Simulation summary

Calculations on Y2ZrScSn4 in Cm with r²SCAN yield a calculated density of 6.442 g cm⁻³, a mean distance to the closest neighbouring atom of 3.006 angstrom, a unit-cell parameter a of 8.600 angstrom, a b of 8.509 angstrom, a lattice parameter c of 5.960 angstrom and a β angle of the conventional unit cell of 111.2 °.

With HSE06, we obtain for InHI in Immm a calculated minimum direct band gap of 2.132 eV.

Calculations on SnAgSb in F-43m (+1.5% strain applied along the [001] axis) with PBEsol (remark: doubtful) yield a lowest optical-branch frequency at the BZ center (negative for an imaginary mode) of 63.54 cm⁻¹.

Calculations on ZnCa4Ba in P4/mmm with r²SCAN yield a unit-cell parameter a of 3.841 angstrom, a lattice parameter c of 16.06 angstrom, a calculated density of 2.545 g cm⁻³, a mean distance to the closest neighbouring atom of 3.533 angstrom and a mean bond length at the Zn site for 8-fold coordination of 3.225 angstrom.

With r2SCAN+SOC, we obtain for GaIrRuV in F-43m a DOS near EF (about ±0.2 eV) of 0.689 states/eV per atom, a maximum spin magnetic moment on a single atom of 1.074 μ_B and a largest magnitude of the atomic orbital moment μL of 0.026 μ_B.

With AM05, we obtain for MoNbTi2N2 in P4mm a DOS near EF (about ±0.4 eV) of 0.541 states/eV per atom.

With r²SCAN, we obtain for SnCdK2S4 in I-42m (pressurized to 6 GPa) (remark: without LO-TO splitting) a maximum zone-center phonon frequency (no LO-TO splitting) of 379 cm⁻¹.

With PET-OMat-S+D3(BJ) (machine-learned potential), we obtain for Mg5ZnTe6 in P31m a S-wave velocity of the polycrystalline material of 1.717 km/s and an elastic Debye temperature θD of 180.8 K.

Calculations on Hf2N2O in I4/mmm with r²SCAN yield a bulk modulus K of 173 GPa.

With PET-MAD-S 1.6 (machine-learned potential), we obtain for diamond cubic elemental tin ((111) plane strained biaxially by +2%) an average volume per atom of 36.7 Å³ per atom. When unstrained Sn (Fd-3m) is measured, the volume is 34.19 Å³/atom (diffraction).

With HSE06, we obtain for Ti2MoRu9 in P-3m1 an average volume per atom of 13.8 Å³ per atom.

With PBEsol, we obtain for K3F2Br in Immm (+1.5% strain applied along the [100] axis) a lowest optical-branch frequency at the BZ center (negative for an imaginary mode) of 47.33 cm⁻¹, an ε∞ (isotropic average) of 2.257 and an isotropically averaged refractive index n(λ → ∞) of 1.502.

Calculations on BeO in P42/mnm (+1.2% biaxial strain in the (001) plane) with r²SCAN yield a lattice strain Δd/d0 of the (001) planes of -0.519 %.

Calculations on TlCs3F4 in R3m (+2% equibiaxial strain in (0001), other strain components zero) with optB88-vdW yield a calculated bandgap of 4.14 eV.

Calculations on ZnLaSi in P6_3/mmc with PET-OMat-S (machine-learned potential) (remark: without LO-TO splitting) yield a maximum zone-center phonon frequency (no LO-TO splitting) of 316 cm⁻¹.

With rev-vdW-DF2, we obtain for MgPt3 in Cmmm (remark: without LO-TO splitting) a maximum zone-center phonon frequency (no LO-TO splitting) of 274 cm⁻¹.

Calculations on TeSe5 in C2 with LDA yield an average volume per atom of 24.3 Å³ per atom.

With sX-LDA, we obtain for selenium oxydifluoride in P2_1/m (pressurized to 3 GPa) a calculated minimum direct band gap of 5.324 eV.

With MS-PBEl, we obtain for Au2Sr in Fd-3m a DOS near EF (about ±0.2 eV) of 0.633 states/eV per atom.

With vdW-DF, we obtain for CuAgBaSi in R3m an average volume per atom of 25.0 Å³ per atom.

Calculations on TiSi2-type Al2Ru ((100) plane strained biaxially by +1%) with r²SCAN yield a lowest optical-branch frequency at the BZ center (negative for an imaginary mode) of 131.9 cm⁻¹.

Calculations on ZnCd6Te7 in R3m with Stillinger-Weber (force field) yield a bulk modulus K of 44 GPa.

With vdW-DF-cx, we obtain for MoHfTiSi6 in P2 a DOS near EF (about ±0.2 eV) of 0.264 states/eV per atom.

Calculations on CdI2-type tin(IV) selenide with rMS-RPBEl yield a calculated minimum direct band gap of 1.402 eV. As measured, SnSe2 (P-3m1) has a smallest direct gap of 1.97 eV (CdI2 type, single crystal, 77 K, allowed direct transitions, optical absorption edge).

With PET-OMAD-S (machine-learned potential), we obtain for ordered MgS0.8Se0.2 in I4/mmm an average volume per atom of 18.0 Å³ per atom.

Calculations on ZnCuGe in F-43m with AM05 yield a second-order elastic constant C44 of 39.72 GPa, a ν_VRH of 0.362, a speed of sound (longitudinal, polycrystalline) of 4.350 km/s, a S-wave velocity of the polycrystalline material of 2.025 km/s and an elastic Debye temperature θD of 272.6 K.

With SCAN+rVV10, we obtain for rubidium dichloroiodate in P6_3/mmc a hole effective mass (harmonic mean over directions) of 2.334 m₀.

Calculations on Sc4Se3SCl4 in Fmm2 (+2% biaxial strain in the (001) plane) with rVV10 yield an average volume per atom of 25.3 Å³ per atom.

Calculations on NaK2I3 in C2/m with PET-OMAD-S+D3(BJ) (machine-learned potential) yield an average volume per atom of 36.5 Å³ per atom.

Calculations on barium acetylide in C2/c with HSE06+BSE yield a lowest direct exciton binding energy of 0.650 eV.

With PBEsol, we obtain for BaMgAuGa2 in Imm2 a resistivity ρ at 300 K of 29.2 μΩ-cm.

With r²SCAN, we obtain for BaSrY4O8 in F-43m an electron effective mass of 0.47 m₀.